MnCu4In in F-43m, +1% uniaxial strain along [110] / PBEsol / DOS near E$_F$ (about ±0.2 eV) 0.309 states/eV per atom / spin polarization ratio near the Fermi energy 41.68 % / largest local magnetic moment (spin contribution) 3.950 Bohr magnetons / E$_{strain}$ 0.541 meV/atom / uniaxial tensile stress (negative in compression) 1.320 GPa [measured: unstrained MnCu4In (P63mc): ordered moment = 4.5 μB (for Mn, at 22 K, by neutron diffraction)]
Ag2 Bi1 Br6 Na1 in R3, rhombohedral / LDA / CBM effective mass 0.68 m₀
B1 K2 O4 Sc1 in I-4, tetragonal / SevenNet-0 (machine-learned potential) / Voigt–Reuss–Hill shear modulus 27.02 GPa / Young's modulus E in the Hill approximation 71.90 GPa / c$_{11}$ 122.3 GPa / c$_{12}$ 41.40 GPa / c$_{13}$ 57.28 GPa / c$_{33}$ 83.79 GPa
Ge2 La2 Se1 in R-3m, rhombohedral / PBEsol / volume 25.0 Å3/atom
hafnon (HfSiO$_4$), -2% biaxial strain in the (110) plane / HSE06 (remark: without LO-TO splitting) / highest phonon wavenumber at q = 0 (without LO–TO splitting) 1060 cm^-1 [measured: unstrained HfSiO4 (I41/amd): highest zone-centre phonon = 1018 cm⁻¹ (Raman spectroscopy)]
MgZnSSe in R3m / r2SCAN (remark: without LO-TO splitting) / highest phonon wavenumber at q = 0 (without LO–TO splitting) 387 cm^-1
Nb1 Si4 Ti1 W2 in Pmm2, orthorhombic / PBEsol / bulk modulus B 195 GPa
Br3 Cl1 Hg1 Rb2 in Cm, monoclinic / PBEsol / ΔE$_f$ -1.35 eV atom⁻¹
Ca1 Ga2 Mg2 in I4/mmm, tetragonal / PBEsol / frequency of the lowest Γ-point optical mode (negative values denote imaginary frequencies) 97.29 cm^-1
Mg2 Nb1 Pd3 in P4/mmm, tetragonal / HSE06 / c$_{33}$ 165.7 GPa / c$_{44}$ 79.92 GPa / Poisson's ratio (Hill) 0.289 / longitudinal wave velocity of the polycrystalline aggregate 5.105 km/s / transverse elastic wave velocity in the polycrystal 2.783 km/s / θ$_D$^el 368.8 K
Al3 Ga1 Ge2 Sc3 in P-62m, hexagonal / LDA / DOS near E$_F$ (about ±0.2 eV) 0.417 states/eV per atom
Mo1 Ni1 P2 in P6$_3$/mmc, hexagonal / SevenNet-l3i5 (machine-learned potential) / ΔE$_f$ -0.61 eV atom⁻¹